DFT results

Within DFT-PBEsol, Mg3PbS4 (Pm-3m) is found to have an average volume per atom of 20.0 Å^3/atom.

hexagonal close-packed Zr was studied in DFT-r2SCAN, where its bulk resistivity at room temperature equals 42.3 μΩ cm. In the lab, it shows a resistivity of 42.9 μΩ cm (298 K).

CoOsAl2 (P4/mmm) was studied in PET-OMAD-S (machine-learned potential), where its average volume per atom equals 12.5 Å^3/atom.

zinc blende ZnSe ((001) plane strained biaxially by +2.25%) was studied in GW (G0W0@PBE), where its calculated E_gap equals 2.17 eV. As measured, unstrained ZnSe (F-43m) has a band gap of 2.6 eV (300 K).

Within PBE+D3(BJ), Al (Fm-3m) (-0.5% biaxial strain in the (110) plane) (remark: doubtful: the k-mesh, or the interpolation on it, may be too coarse) is found to have an average volume per atom of 15.7 Å^3/atom. In experiments on unstrained Al (Fm-3m), the volume is 16.60 Å³/atom (diffraction).

ZnTeO4 (P2/c) was studied in DFT-r2SCAN, where its density equals 6.375 g cm⁻³, its avg. NN distance r_NN equals 1.916 Å, its lattice parameter a equals 4.704 Å, its cell length b equals 5.659 Å, its c equals 5.042 Å and its lattice angle β of the conventional cell equals 94.10 deg.

Within DFT-r2SCAN, α-GeTe ((0001) plane strained biaxially by +1.6%) is found to have an out-of-plane strain normal to (0001) of -1.612 %.

Within MACE-MPA-0 (machine-learned potential), B2 CuSc (Pm-3m) is found to have an aggregate compressional wave velocity V_P of 5.111 km/s, an isotropic aggregate V_S of 2.852 km/s and a Debye temperature derived from elastic moduli of 365.2 K.

Within TASK, wurtzite CdS (P63mc) (2 GPa) is found to have a m_h* (harmonic average over directions) of 0.475 m_0. As measured, CdS (P63mc) at ambient pressure has a hole mass of 0.8 m_e (density-of-states).

BeO (P42/mnm) was studied in DFT-PBEsol, where its energy difference ΔE with respect to the wurtzite phase equals 19.14 meV/atom.

CaAl2Si2-type BaMg2As2 was studied in HSE06@PBE, where its calculated min. direct gap equals 2.252 eV.

Within PET-OMAD-S (machine-learned potential), Ca2As (I4/mmm) is found to have a G_H of 31.55 GPa, an E_Hill of 75.41 GPa, an elastic tensor component C11 of 75.85 GPa, an elastic tensor component C12 of 13.61 GPa, an elastic tensor component C13 of 21.57 GPa and an elastic tensor component C33 of 115.3 GPa.